Simulation summary

crystal, space group, system, method, remark, work function [eV], experimental value
B1 InN (001), -, 20.9 Å film, DFT (PBEsol), -, 4.33, -
AlNiCoAs (010), #26, 17.1 Å film, AM05, -, 4.12, -
hcp Ag, P63/mmc, "(0001) surface, 14.1 Å film", DFT (PBEsol), -, 4.65, Ag (phase not stated): work function = 4.64 eV (one particular crystal face)
Ta2Si (101), #140, 3.9 Å film, DFT (PBE), -, 4.13, -
Co3Pd4, C2/m, "(100) surface, 15.7 Å film", DFT (LDA), -, 5.13, -
α-Ti, P63/mmc, "(0001) surface, 15.8 Å film", optB88-vdW, -, 4.67, "work function = 4.45 eV (hcp, (0001) face)"
Pb2Mg2Ba (100), #129, 9.9 Å film, DFT (PBE), -, 3.47, -
VSe2, #164, "sheet, 4 layers", DFT (r2SCAN), not the ground state; doubtful, 5.09, "VSe2 (P-3m1): work function = 5 eV (film, 1 layer, 300 K, synchrotron photoemission)"
Al5Co2Rh3 (100), #12, 18.0 Å film, DFT (PBE), -, 4.51, -
RuAsN (100), #31, 5.7 Å film, DFT (PBEsol), -, 4.72, -
Mo2WNb2 (100), #12, 6.5 Å film, revPBE, -, 2.87, -
FeB-type HfSi (100), -, 6.8 Å film, DFT (PBE), -, 2.87, -